First-principles data

| crystal | symmetry | system | method | remark | result | expt. |
|---|---|---|---|---|---|---|
| YFeSi | P4/nmm | - | mBEEF | - | DOS within ~0.2 eV of E<sub>F</sub> 0.713 states/eV per atom | - |
| RbCdIrBr<sub>4</sub>Cl<sub>2</sub> | C2 | biaxially strained by +3.6% in the (100) plane, cell otherwise fixed | LDA | - | theoretical minimum vertical band gap 1.741 eV | - |
| zinc hafnium nitride (ZnHfN<sub>2</sub>) | I-42d | +0.8% biaxial strain parallel to (001) | r2SCAN | - | low-frequency dielectric constant 11 | - |
| Zr-Ir-Ga compound ZrIr<sub>2</sub>Ga | I4/mmm | with the lattice vectors of TiIr<sub>2</sub>Ga | PBEsol | - | DOS within ~0.2 eV of E<sub>F</sub> 0.225 states/eV per atom; ⟨v<sub>F</sub>⟩ 8.660 10⁵ m/s | - |
| Rb2CuBr3Cl | Amm2 | - | HSE06 | not the ground state | atomic volume 38 A^3/atom | - |
| Sr<sub>2</sub>IBr<sub>3</sub> | P-4m2 | - | DD-PBE0 | - | theoretical minimum vertical band gap 6.020 eV | - |
| calcium titanium oxide (Ca<sub>2</sub>TiO<sub>4</sub>) | I4/mmm | - | PBEsol | - | modulus of rigidity (Hill average) 87.12 GPa; Hill Young's modulus E<sub>H</sub> 219.5 GPa; elastic stiffness c11 292.5 GPa; elastic stiffness c12 63.66 GPa; elastic stiffness c13 93.69 GPa | - |
| PbGe5 | Imm2 | - | HSE06 | - | lowest zone-centre optic mode frequency (negative when imaginary) 49.50 cm^-1 | - |
| CaAl<sub>2</sub>SiGeO<sub>8</sub> | P3 | - | r²SCAN+D3(BJ)-ATM | - | frequency of the highest optical mode at Γ in the computed cell 1141 cm^-1; excess enthalpy over a mechanical mixture of P-3 CaAl<sub>2</sub>Si<sub>2</sub>O<sub>8</sub> and P-3 CaAl<sub>2</sub>Ge<sub>2</sub>O<sub>8</sub> 5.112 meV per atom | - |
| Sr<sub>2</sub>InO<sub>3</sub>Cl | P4/nmm | with the lattice vectors of Ba<sub>2</sub>InO<sub>3</sub>Cl | PBEsol | without LO-TO splitting | highest Γ-point phonon frequency 608 cm^-1 | - |
| Pb<sub>7</sub>Se<sub>6</sub>Te | R3m | - | LDA | - | m<sub>e</sub>* 0.39 m0 | - |
| InGa<sub>6</sub>P<sub>5</sub>As<sub>2</sub> | R3m | uniaxial strain ∥ [11-20]: -0.75% | r²SCAN+rVV10 | - | theoretical energy band gap 0.8 eV | - |
| blue gold (AuIn<sub>2</sub>) | - | uniaxial strain ∥ [111]: +1.6% | MS1 | - | theoretical energy band gap 0.0 eV | unstrained AuIn2 (Fm-3m): band gap 0 eV (a metal, no gap) |
| Ca-Au compound Ca<sub>2</sub>Au | Cmce | uniaxial strain ∥ [100]: -0.5% | PBEsol | without LO-TO splitting | highest Γ-point phonon frequency 177 cm^-1 | - |
| Y<sub>2</sub>Au<sub>2</sub>SO<sub>3</sub> | Pm | - | PBEsol | - | E<sub>f</sub> -1.9 eV/atom | - |
| CaSiN<sub>2</sub> | I-42d | - | B3PW91 | - | theoretical energy band gap 5.7 eV | CaSiN2 (Pbca): optical gap 4.5 eV (at an unstated temperature, by diffuse reflectance) |
| Be<sub>3</sub>ZnSeTe<sub>3</sub> | R3m | - | PBEsol | without LO-TO splitting | highest Γ-point phonon frequency 533 cm^-1 | - |
| YNiSb | F-43m | -1.2% biaxial strain in the (001) plane | PBEsol | - | lowest zone-centre optic mode frequency (negative when imaginary) 173.7 cm^-1 | - |
| potassium cadmium arsenide (K<sub>4</sub>CdAs<sub>2</sub>) | R-3m | P = 4 GPa | LAK | - | m<sub>e</sub>* 0.28 m0 | - |
| AgAlSiSe4 | I-4 | - | PBEsol | - | elastic stiffness c33 56.07 GPa; elastic stiffness c44 29.63 GPa; frequency of the highest optical mode at Γ in the computed cell 414.4 cm^-1; ν<sub>H</sub> 0.270; aggregate compressional wave velocity V<sub>P</sub> 3.715 km s⁻¹; speed of sound (shear waves, polycrystal) 2.085 km s⁻¹ | - |
| Mn-Fe-Co-Ni compound MnFeCo<sub>2</sub>Ni<sub>8</sub> | Fmm2 | - | optB88-vdW | - | DOS within ~0.4 eV of E<sub>F</sub> 1.280 states/eV per atom; spin polarisation near the Fermi level -40.73 %; highest spin magnetic moment among all atomic sites 2.847 μB | - |
| Ti<sub>4</sub>Pt<sub>4</sub>SiGe<sub>3</sub> | P-43m | - | PBEsol | - | theoretical energy band gap 0.9 eV | - |
| hafnium ruthenium nickel silicide (HfRuNiSi<sub>2</sub>) | I-4m2 | - | r2SCAN | - | theoretical energy band gap 0.0 eV | - |
| lithium thallium chloride (LiTlCl<sub>2</sub>) | Cmcm | +3% biaxial strain parallel to (010) | PBEsol | without LO-TO splitting | highest Γ-point phonon frequency 350 cm^-1 | - |
| Fe-Rh-Al-Ga compound Fe<sub>2</sub>Rh<sub>6</sub>AlGa<sub>3</sub> | I4mm | - | PET-OMat-S (machine-learned potential) | - | speed of sound (shear waves, polycrystal) 2.757 km s⁻¹; Debye temperature derived from elastic moduli 383.7 K | - |
| RhIn2 | I4/mcm | - | PBEsol | - | atomic volume 20 A^3/atom | - |
| YRu2Cu2C | P4/mmm | - | r²SCAN+SOC | - | theoretical energy band gap 0.0 eV | - |
| YBi<sub>3</sub>O<sub>4</sub>Se<sub>2</sub> | Amm2 | +0.5% biaxial strain parallel to (001) | PBEsol | - | atomic volume 18 A^3/atom | - |
| Mg<sub>2</sub>Zn<sub>3</sub>S<sub>4</sub>Se | R3m | - | HSE06 | - | theoretical energy band gap 2.9 eV | - |
| W-Co-Ni compound WCo<sub>2</sub>Ni | P4/mmm | - | PBEsol | - | DOS within ~0.2 eV of E<sub>F</sub> 0.524 states/eV per atom; ⟨v<sub>F</sub>⟩ 2.366 10⁵ m/s; modulus of rigidity (Hill average) 149.3 GPa; Hill Young's modulus E<sub>H</sub> 383.7 GPa; elastic stiffness c11 443.6 GPa; elastic stiffness c12 210.5 GPa | - |
| Sr-Ca-Li compound SrCaLi | P4/nmm | - | HSEsol | - | lowest zone-centre optic mode frequency (negative when imaginary) 62.60 cm^-1 | - |
| Mo-Ir-Ni compound Mo<sub>2</sub>IrNi | I4/mmm | - | SCAN | - | DOS within ~0.2 eV of E<sub>F</sub> 0.797 states/eV per atom; ⟨v<sub>F</sub>⟩ 3.577 10⁵ m/s | - |